Compound	Symmetry	Case	lab value	Method	Remark	Volume [Å³ per atom]
CdMgSSe	P3m1	-	-	optB86b-vdW	-	26
MgZnO2	R3m	at 5 GPa	-	WC	-	12
FeIn₂RuSc₂	Amm2	-	-	r2SCAN	doubtful: a missing or small moment may come from starting with too little spin, or none	18
HgO₆RuSr₂	C2/m	-	-	HSE06	-	14
GaInN₂	Pmc2₁	-	-	PET-MAD-S 1.6 (machine-learned potential)	-	13
CoSi	Pnma	(001) biaxial strain, ε = -1.2%	-	SG4	-	11
Re₂S₂SeTe	Imm2	-	-	MACE-MPA-0 (machine-learned potential)	-	21
AgCl₃Na₂	Immm	(001) biaxial strain, ε = +1%	-	PBE0	-	23
In₄SSe₅	Cm	-	-	PET-MAD-S 1.6+D3(BJ) (machine-learned potential)	-	25
MgO₄Zn₃	I4̄2m	-0.5% axial strain in the [100] direction	-	r2SCAN	-	12
IrO₃Pb₂	Immm	-	-	HSE06	-	16
CSi₃	P6̄m2	-	-	GFN1-xTB (tight binding)	-	16
Al3PSb2	Pmm2	-	-	PBEsol	-	26
beta-Sn	I41/amd	-3.6% uniaxial strain along [100]	unstrained Sn (I41/amd): volume = 27.05 Å³/atom (diffraction)	TM	-	26
FeNbPt₂	P4/mmm	-	-	PBEsol	-	14
GaAl3As3Sb	P3m1	-2.4% biaxial strain in the (0001) plane	-	PBEsol	-	23
C₂N₆SiY₂	C2/m	-	-	PBEsol	-	13
Sc2As	P4/nmm	-	-	r2SCAN	-	20
PSb₃Si₄Ta₂V₂	I4mm	-	-	HISS	-	16
S₄TiV	P2/m	-	-	r2SCAN+D3(BJ)	-	18
Be2Ge2PAs3	C2	-	-	HSE06	-	19
Sn4Ge	I4/m	-	-	HSEsol	-	24
CMoN₂Ti₂	I4/mmm	-	-	PBEsol	-	10
Cd₃S₃TeZn	P3m1	(0001) biaxial strain, ε = -1.5%	-	PBEsol	-	25
B₂LaRu₃	P6/mmm	-	volume = 13.63 Å³/atom (diffraction)	GAM	-	13
CuTi	Pmma	-	CuTi (P4/mmm): volume = 14.08 Å³/atom (diffraction)	PBEsol	doubtful: it relaxed to a cell whose proportions differ from the given one's by over 8%	14
Hg₄SSe₂Te	P3m1	-	-	LDA	-	28
SnZr₂	P6₃/mmc	-	-	HSE06	-	22
Ag2CuSbTe4	I-42m	-1% uniaxial strain along [100]	-	PET-OMAD-S (machine-learned potential)	-	30
Pt₃SSe₅	P3m1	-	-	rVV10	-	21
AuO₂Rh	P6₃/mmc	-	-	r2SCAN-L	-	13
hexagonal GaInO₃	P6₃/mmc	-	volume = 11.42 Å³/atom (diffraction)	SCAN+rVV10	-	11